Calculated properties

Mn5Si3-type Y$_5$Si$_3$, In substitutional on Si, 1 in 12
functional: PET-MAD-S 1.6 (machine-learned potential)
ΔE$_{sub}$: 0.77 eV

ordered Si$_{0.5}$Ge$_{0.5}$ (space group Pmma, No. 51)
functional: MS2
calculated band gap: 0.69 eV
measured: Si0.5Ge0.5 (alloy, amorphous): optical gap 1.43 eV (film, hydrogenated a-Si,Ge:H, about 50 at.% Ge, magnetron sputtered, Tauc plot)

HfTiS2Se2 (space group P-3m1), neutral Se-on-S antisite, 24-atom cell, from the pure elements
functional: PBE+D3(BJ)
formation enthalpy: 0.36 eV

ordered MoSe$_{1.75}$Te$_{0.25}$ (space group Pm, No. 6), neutral Mo vacancy (site 2 of 4), 24-atom cell
functional: r²SCAN+rVV10
calculated E$_{LUMO}$ − E$_{HOMO}$: 0.000 eV

strontium copper antimonide (SrCuSb) (space group P6$_3$/mmc, No. 194), neutral Cu vacancy, 24-atom cell, from the pure elements
functional: PBE+D3(BJ)
remark: doubtful: it includes the strain energy of another functional's geometry
formation enthalpy: 0.23 eV

Ni2AuSn (space group Fm-3m), neutral Au vacancy, 32-atom cell
functional: PW91
density of electronic states g(E) within roughly 0.4 eV on either side of the Fermi level: 0.593 states/eV per atom

zinc-blende niobium nitride (space group F-43m, No. 216), (1 1 0) surface plane, 16.8 Å film
functional: DFT (PBE)
surface energy γ: 0.33 J m⁻²

face-centered cubic cobalt
functional: DFT (PBEsol)
atomic volume: 10.5 A^3/atom
measured: volume 11.13 Å³/atom (diffraction)

Ba3SrNb2O9 (space group P-3m1), Ti substituting for Nb, 1 in 4
functional: DFT (PBE)
length of lattice vector a: 6.002 Å
lattice parameter c: 7.731 Å
average of the 3 shortest interatomic distances from the doping site: 1.847 Å
relative variation of the volume per atom: -0.475 %

ordered In$_{0.4}$Al$_{0.2}$Ga$_{0.4}$As$_{0.8}$Sb$_{0.2}$ (space group Cm, No. 8)
functional: PET-OMAD-S (machine-learned potential)
bulk elastic modulus: 56 GPa

NbMo$_3$S$_7$Se (space group P3m1, No. 156), neutral S antisite on the Mo site (site 1 of 3), 36-atom cell
functional: DFT (PBE)
density of electronic states g(E) within roughly 0.4 eV on either side of the Fermi level: 0.301 states/eV per atom

AlSc4N5 (space group I4/m), (100) surface, 13.9 Å film
functional: vdW-DF-C09
EA: 3.08 eV

NaInO2 (space group R-3m)
functional: DFT (PBE)
atomic volume: 12.9 A^3/atom

Cd$_2$PCl (space group P3m1, No. 156), two-dimensional structure, 1 layer
functional: r²SCAN+D3(BJ)
remark: doubtful: it includes the strain energy of another functional's geometry
enthalpy of formation: -0.38 eV atom⁻¹

Nb$_3$Cl$_8$ (triniobium octachloride) (space group P-3m1, No. 164), two-dimensional structure, 3 layers
functional: PBE+D3(BJ)
energy of cleavage: 0.30 J m⁻²

SnOS (space group P213), (001) surface, 5.7 Å film
functional: DFT-LDA
VBM depth below vacuum: 6.00 eV